DFT results

Task: estimate the r2SCAN meta-GGA result for calcium gold germanide (CaAu₂Ge) in Pnma.
Answer: average volume per atom 20.2 Å3/atom

Task: estimate the r2SCAN+rVV10 result for GaTe in R-3m.
Answer: average volume per atom 30.4 Å3/atom
Measurements on GaTe (C2/m) find a volume of 29.94 Å³/atom (diffraction).

Q: What does r2SCAN+rVV10 give for C₂₀H₁₄O₂ in P-1?
A: The average volume per atom is 8.9 Å3/atom.

Q: What does r2SCAN+rVV10 give for magnesium tin chloride (Mg₅SnCl₁₂) in C2/m?
A: The average volume per atom is 23.3 Å3/atom.

Q: What does r2SCAN+rVV10 give for C₁₄H₁₆N₄S₂Si in P-1?
A: The average volume per atom is 10.3 Å3/atom.

Q: What does r2SCAN+rVV10 give for Mg(HF)2(AsF6)2 in P-1?
A: The average volume per atom is 11.8 Å3/atom.

Task: estimate the r2SCAN meta-GGA result for CaPt4In6 in I-42m.
Answer: average volume per atom 22.2 Å3/atom

Q: What does r2SCAN+rVV10 give for Hf4Co2Bi5 in P2/m?
A: The average volume per atom is 26.9 Å3/atom.

Task: estimate the r2SCAN meta-GGA result for rhodium arsenide (Rh₃As₂) in P-4m2.
Answer: average volume per atom 15.4 Å3/atom

Task: estimate the r2SCAN meta-GGA result for the Nb-Ru compound NbRu in P4/mmm.
Answer: average volume per atom 15.8 Å3/atom
In experiments on it, the volume is 15.88 Å³/atom (diffraction).

Task: estimate the r2SCAN meta-GGA result for iron nickel germanide (Fe₈Ni₂Ge) in C2/m.
Answer: average volume per atom 11.8 Å3/atom

Q: What does r2SCAN meta-GGA give for scandium niobium cobalt silicide (Sc₂NbCo₅Si₂) in P4/mbm?
A: The average volume per atom is 13.6 Å3/atom.